[GW (G0W0 from PBE)] KBr (R3m): theoretical band gap = 6.63 eV; vs measured: KBr (Fm-3m): band gap 7.5 eV
[PBEsol+DMFT] orthorhombic Ca3Cu2O5 (Immm, No. 71): theoretical band gap = 0.00 eV
[DFT-r2SCAN] La3RhSe2, (001) film, about 9 Å thick (on the ordered crystal's own axes), with S for the outermost Se: theoretical band gap = 0.00 eV
[DFT-HSE06] cubic selenium(111) (Pm-3m, No. 221), 9.7-Å-thick slab: theoretical band gap = 0.20 eV; vs measured: bulk Se (grey selenium): band gap 1.8 eV (300 K)
[HSE06+D3(BJ)] TaVMo2S6Se2 (Pm): theoretical band gap = 0.00 eV
[DFT-HSE06] Ni3Te2Se4 (C2/m), (010) surface, 5.5 Å film: theoretical band gap = 0.00 eV
[HISS] Mg2Cd3S3Se2 (Imm2), (100) surface, 8.3 Å film: theoretical band gap = 3.17 eV
[HSEsol] trigonal SrYAu2Zn2(11-20) (P-3m1, No. 164), 9.1-Å-thick slab: theoretical band gap = 0.00 eV
[DFT (LDA)] Cd2ZnSe3, (110) film, about 8 Å thick ({21-30} on the underlying hexagonal axes): theoretical band gap = 1.62 eV
[DFT-r2SCAN] tetragonal Zr3Ir(101) (I-42m, No. 121), 12.5-Å-thick slab: theoretical band gap = 0.00 eV; vs measured: bulk Zr3Ir (I-42m): band gap 0 eV (a metal, no gap)
[HSE06+D3(BJ)] SbTeBr (P3m1), sheet, 2 layers: theoretical band gap = 0.96 eV
[DFT-r2SCAN] Mn2Te3 (P63/mcm), (10-11) surface, 4.0 Å film: theoretical band gap = 0.00 eV
[DFT-r2SCAN] tetragonal ZnAlInSiN4 (I-4, No. 82): theoretical band gap = 2.60 eV
[HSEsol+SOC] Ge2STe (P21/m), (110) surface, 16.4 Å film: theoretical band gap = 0.93 eV
[DFT-HSE06] monoclinic Mg2CdSe3 (Cc, No. 9): theoretical band gap = 2.85 eV
[DFT-PBEsol] monoclinic Hf2Zr2N3(001) (C2/m, No. 12), 10.8-Å-thick slab: theoretical band gap = 0.00 eV
[PBEsol+DMFT] Sr2MoO4 (Fmmm): theoretical band gap = 0.00 eV; vs measured: Sr2MoO4 (I4/mmm): band gap 0 eV (a metal, no gap)
[DFT-r2SCAN] tetragonal perovskite potassium niobium oxide: theoretical band gap = 1.98 eV
[DFT-HSE06] tetragonal RaAgPoF(100) (P4/nmm, No. 129), 4.7-Å-thick slab: theoretical band gap = 1.29 eV
[HSEsol] monoclinic ordered W0.5Mo0.5S2 (Pc, No. 7): theoretical band gap = 1.59 eV; vs measured: W0.5Mo0.5S2 (alloy, P63/mmc): band gap 1.4 eV (photoluminescence at ambient conditions)
[optB86b-vdW] Cs2Rb2OAt2 (I4/mmm), (100) surface, 14.2 Å film: theoretical band gap = 0.49 eV
[DFT-r2SCAN] Ba3LaAg4 (P4/mmm): theoretical band gap = 0.00 eV
[r2SCAN+rVV10] CsScS2 (P63/mmc), (11-20) surface, 5.7 Å film: theoretical band gap = 1.77 eV
[DFT (LDA)] CaMgZn2Al (I-4m2), (100) surface, 8.4 Å film: theoretical band gap = 0.00 eV